| formula | symmetry | case | theory | remark | result | experiment |
|---|---|---|---|---|---|---|
| Hg7S5Se2 | R3m | - | PBEsol | - | calculated bandgap 0.00 eV | - |
| In4NPAs2 | R3m | - | r2SCAN | - | formation energy per atom -0.15 eV/atom | - |
| rhombohedral Bi | - | -3% uniaxial strain parallel to [1-100] | PBEsol | - | lattice parameter along the a axis 4.433 Å; c 11.79 Å; D_calc 10.19 g/cm^3; ⟨d_NN⟩ 3.055 Å; distance from bismuth to the closest atom in its first coordination shell 3.055 Å; longest Bi bond length in the first coordination shell 3.450 Å | unstrained Bi (R-3m): a = 4.546, c = 11.862 Å (diffraction); unstrained Bi (α, R-3m): density 9790 kg/m³ (293 K) |
| NaCuS | #129 | - | GW (G₀W₀@PBEsol) | - | calculated lowest direct bandgap 0.926 eV | - |
| Cd4ZnO5 | I4/mmm | - | PBE | - | formation energy per atom -1.03 eV/atom | - |
| Ga₇P₆As | #160 | - | MS2 | doubtful: it includes the strain energy of another functional's geometry | formation energy per atom -0.41 eV/atom | - |
| Sb₂STe₂ | #160 | at p = 3 GPa | LDA | - | calculated bandgap 0.21 eV | - |
| ZrSSe | - | 2D sheet, +1.6% equibiaxial in-plane strain | vdW-DF-C09 | doubtful | valence band maximum below the vacuum level 5.84 eV | - |
| westerveldite (FeAs) | - | biaxially strained by -0.75% in the (100) plane | PBE | - | highest spin moment of any atom 1.172 μB | unstrained FeAs (MnP type, Pnma): ordered moment 0.5 μB (for Fe, double-helical magnetic order) |
| Lu4AlNbO10 | Cc | +4.5% biaxial strain in the (001) plane | MACE-MPA-0 (machine-learned potential) | - | V/N 15.2 A^3/atom | - |
| ZrTa₂ | #139 | +3% uniaxial strain parallel to [001] | PET-MAD-S 1.6 (machine-learned potential) | - | wavenumber of the lowest-lying optical phonon at the Brillouin zone centre (negative if imaginary) 125.4 cm⁻¹ | - |
| BaSrZr2O6 | P4/mmm | - | r2SCAN | - | V/N 14.6 A^3/atom | - |